Simulation summary

Within GGA-PBEsol, Au2 Ga2 S3 Se1 [No. 8] is found to have a static k value of 10.
Within GGA-PBEsol, Cl7 Rb1 Sc2 [No. 65] is found to have a static k value of 14.
Within r²SCAN, Li2 O6 Te1 Ti1 [No. 146] is found to have a static k value of 14.
strontium hafnium oxide [No. 63] was studied in r2SCAN+D3(BJ)-ATM, where its static k value equals 23. As measured, SrHfO3 (orthorhombic perovskite, Pnma) has a static permittivity of 26.2 (300 K, parallel-plate capacitance).
Hf2 Mg1 O5 [No. 63] was studied in GGA-PBEsol, where its static k value equals 12.
F5 Na1 O1 Rb2 Ti1 [No. 107] was studied in GGA-PBEsol, where its static k value equals 8.
Li7O2Cl3 [I4/mmm] (at 3 GPa) was studied in GGA-PBEsol, where its static k value equals 14.
Mg1 S2 Zn1 [No. 122] (at 4 GPa) was studied in GGA-PBEsol, where its static k value equals 7.